Calculated properties

HSE06+SOC run on naumannite (silver(I) selenide), negative charge carriers (e⁻) finished: S (300 K, doping 1e+18 cm⁻³) = -59 uV/K, S (300 K, doping 1e+19 cm⁻³) = -72 uV/K, S (300 K, doping 1e+20 cm⁻³) = -20 uV/K
DFT (r2SCAN) run on thallium tetrafluoroaluminate (TlAlF4) in C2/c finished: mean force-constant self-term for Tl = 36 N/m, mean force-constant self-term for Al = 375 N/m, mean force-constant self-term for F = 143 N/m
r2SCAN+U run on LaMnTeO6 in C2/c (remark: has imaginary modes) finished: largest imaginary phonon frequency = -19 cm-1, high-frequency edge of the phonon DOS = 742 cm-1, highest longitudinal-optic mode frequency at the Brillouin zone centre = 741 cm-1
r2SCAN+rVV10 run on caesium sulfide (Cs2S) in Pnma (remark: without LO-TO splitting) finished: top zone-centre optical mode = 187 cm-1
DFT (r2SCAN) run on SrSnSiO5 in C2/c finished: static dielectric constant ε0 = 12.1
HSE06+SOC run on gamma-indium monoselenide, hole transport finished: S (900 K, doping 1e+18 cm⁻³) = 567 uV/K, S (900 K, doping 1e+19 cm⁻³) = 371 uV/K, S (900 K, doping 1e+20 cm⁻³) = 185 uV/K, S (900 K, doping 1e+21 cm⁻³) = 57 uV/K
DFT (r2SCAN) run on raspite-type PWO, T/K = 600 finished: 50% quantile of the κL-weighted phonon frequency distribution = 39 cm-1, 90% quantile of the κL-weighted phonon frequency distribution = 456 cm-1
r2SCAN+U run on ZnMoF6 (zinc molybdenum fluoride) in R-3 (remark: without LO-TO splitting) finished: top zone-centre optical mode = 640 cm-1
DFT (r2SCAN) run on MgZnO2 (magnesium zinc oxide) in R-3m, T/K = 300 finished: 50% quantile of the κL-weighted phonon frequency distribution = 113 cm-1, 90% quantile of the κL-weighted phonon frequency distribution = 370 cm-1
DFT (r2SCAN) run on La3Cu4P4O2 in I4/mmm (remark: without LO-TO splitting) finished: top zone-centre optical mode = 442 cm-1
DFT (r2SCAN) run on V3Te (vanadium telluride) in Pm-3n finished: dω_max/dP = 3.5 cm-1/GPa, γi of the highest-frequency mode = 2.28, minimum phonon Gruneisen parameter with a low-frequency cutoff of 50 cm-1 = 1.5, elastic bulk modulus = 190 GPa
r2SCAN+SOC run on Fe2P-type barium iodide, negative charge carriers (e⁻) finished: S (300 K, doping 1e+18 cm⁻³) = -415 uV/K, S (300 K, doping 1e+19 cm⁻³) = -223 uV/K, S (300 K, doping 1e+20 cm⁻³) = -73 uV/K
HSE06+SOC run on antifluorite Rb2O in Fm-3m, electrons finished: S (600 K, doping 1e+18 cm⁻³) = -456 uV/K, S (600 K, doping 1e+19 cm⁻³) = -262 uV/K, S (600 K, doping 1e+20 cm⁻³) = -98 uV/K
DFT (r2SCAN) run on monoclinic RDP in P21/c (remark: has imaginary modes; without LO-TO splitting) finished: top zone-centre optical mode = 2828 cm-1
DFT (r2SCAN) run on MgZn2TeO6 in C2/c (remark: without LO-TO splitting) finished: top zone-centre optical mode = 735 cm-1
HSE06+SOC run on Ba3SrTa2O9 (barium strontium tantalum oxide) in P-3m1, negative charge carriers (e⁻) finished: S (300 K, doping 1e+18 cm⁻³) = -521 uV/K, S (300 K, doping 1e+19 cm⁻³) = -331 uV/K, S (300 K, doping 1e+20 cm⁻³) = -185 uV/K, S (300 K, doping 1e+21 cm⁻³) = -83 uV/K
r2SCAN+rVV10 run on TlSmTe2 in R-3m finished: thallium phonon band centre = 43 cm-1, samarium phonon band centre = 96 cm-1, tellurium phonon band centre = 93 cm-1
DFT (r2SCAN) run on Ba3In2WO9 (barium indium tungsten oxide) in P-3m1 (remark: has imaginary modes; without LO-TO splitting) finished: top zone-centre optical mode = 824 cm-1
r2SCAN+U run on titanium monoxide (TiO) in P-62m finished: zero-point volume expansion = 0.95 % of volume, equilibrium volume at 300 K = 10.62 A^3/atom, ρ(300 K) = 4.99 g/cm3, B_static = 189 GPa, bulk modulus at 0 K = 182 GPa, bulk modulus at 300 K = 179 GPa; vs measured: TiO (Fm-3m): volume = 9.89 Å³/atom (diffraction); TiO (fcc, Fm-3m): density = 4.95 g/cm³
r2SCAN+SOC run on AgMg2GaS4 (silver magnesium gallium sulfide) in I-42m, hole transport finished: S (900 K, doping 1e+18 cm⁻³) = 841 uV/K, S (900 K, doping 1e+19 cm⁻³) = 642 uV/K, S (900 K, doping 1e+20 cm⁻³) = 444 uV/K, S (900 K, doping 1e+21 cm⁻³) = 248 uV/K
DFT (r2SCAN) run on wurtz-stannite Li2CdGeO4 finished: ΔE_hull = 0.0 meV/atom, cohesive energy = 4.37 eV per atom, density = 4.70 g/cm3
r2SCAN+rVV10 run on RbCuBr3 (rubidium copper bromide) in I4/mmm finished: vibrational free energy F_vib at T = 50 K = 16 meV/atom, vibrational free energy F_vib at T = 100 K = 7 meV/atom, vibrational free energy F_vib at T = 200 K = -27 meV/atom, vibrational free energy F_vib at T = 298 K = -72 meV/atom, vibrational free energy F_vib at T = 600 K = -254 meV/atom, vibrational free energy F_vib at T = 1000 K = -556 meV/atom
HSE06+SOC run on BaSn2O3 in C2/c, holes finished: S (900 K, doping 1e+18 cm⁻³) = 660 uV/K, S (900 K, doping 1e+19 cm⁻³) = 462 uV/K, S (900 K, doping 1e+20 cm⁻³) = 265 uV/K, S (900 K, doping 1e+21 cm⁻³) = 91 uV/K
DFT (r2SCAN) run on CaSi(BO3)2 in R-3 finished: ε∞ = 2.97, ionic contribution to the dielectric constant = 5.45, refr. index = 1.72, birefringence = 0.088, sub-bandgap reflectance = 0.070, electronic polarisability = 8.91 Å³ per formula unit